compound	symmetry	case	functional	remark	electron-phonon coupling λ	observed
NaZn9Ga2	I41/amd, #141	-	linear response in r²SCAN	-	0.50	-
ZrNb2	P-3m1, #164	spin-orbit: if heavy	linear response in r²SCAN	-	1.68	-
Hf3Ti2NbN6	Cm, #8	-	linear response in r²SCAN	-	0.84	-
trigonal barium disilicide	P-3m1, #164	-	linear response in PBEsol	-	0.40	-
Zn3GaAl3	R-3, #148	spin-orbit: if heavy	linear response in r²SCAN	-	0.58	-
SrCa3Al3Si5	P3m1, #156	-	linear response in r²SCAN	-	0.83	-
LiB2C2	P-3m1, #164	-	linear response in r²SCAN	-	1.16	-
TiNb4MoSn2	Pm, #6	-	linear response in r²SCAN	-	1.13	-
thulium monosulfide (TmS)	Fm-3m, #225	-	linear response in r²SCAN	-	0.76	-
YPd3S4	Pm-3n, #223	spin-orbit: if heavy	linear response in r²SCAN	-	0.58	-
TaNb6Al	I4/mmm, #139	-	linear response in r²SCAN	-	0.99	-
AlB2	I41/amd	-	linear response in r²SCAN	-	0.39	-
Sc3C2O	P-3m1	spin-orbit: if heavy	linear response in r²SCAN	-	0.30	-
YRh4B4	P42/nmc	-	linear response in PBEsol	-	1.02	electron–phonon coupling constant = 0.69 (by McMillan's formula, from Tc and Debye temperature)
ScBeSi	P63/mmc, #194	spin-orbit: if heavy	linear response in r²SCAN	-	0.31	-
Ti4SiC3	R-3m, #166	-	linear response in r²SCAN	-	0.25	-
Mo3C2	C2/m	-	linear response in PBEsol	-	1.05	-
HfTeS	P-3m1, #164	-	linear response in PBEsol	relaxed again to a volume 9% smaller than its try's	0.31	-
Sc3GaO	Pm-3m	spin-orbit: if heavy	linear response in r²SCAN	-	0.38	-
NdRhGe3	I4mm, #107	-	linear response in r²SCAN	-	0.42	-
ZrNb3In2C2	P3m1, #156	-	linear response in r²SCAN	-	0.31	-
NiZnGe	F-43m, #216	spin-orbit: if heavy	linear response in r²SCAN	-	0.44	-
fluorite-type NbH2	Fm-3m	spin-orbit: if heavy	linear response in r²SCAN	-	0.45	-
Heusler Ni2ZnGe	-	spin-orbit: if heavy	linear response in r²SCAN	-	0.61	-
Ti5C4H	P3m1, #156	-	linear response in r²SCAN	-	0.28	-
Nb5C4N	P-6m2, #187	-	linear response in r²SCAN	-	0.60	-
Sc4Ir8GaAl2Sn	P4/mmm	-	linear response in PBEsol	-	0.24	-
Sc2ZrC4	P4/mmm, #123	spin-orbit: if heavy	linear response in r²SCAN	-	0.41	-
zirconium mononitride (ZrN)	P63/mmc, #194	-	linear response in r²SCAN	-	0.15	ZrN (Fm-3m): electron–phonon coupling constant = 0.627 (by McMillan's formula from the critical temperature)
Li3BO	R-3m, #166	spin-orbit: if heavy	linear response in r²SCAN	-	0.49	-
Nb2MoAl	P42/mmc, #131	spin-orbit: if heavy	linear response in r²SCAN	-	1.42	-
ScHf3N4	R-3m, #166	-	linear response in r²SCAN	-	0.76	-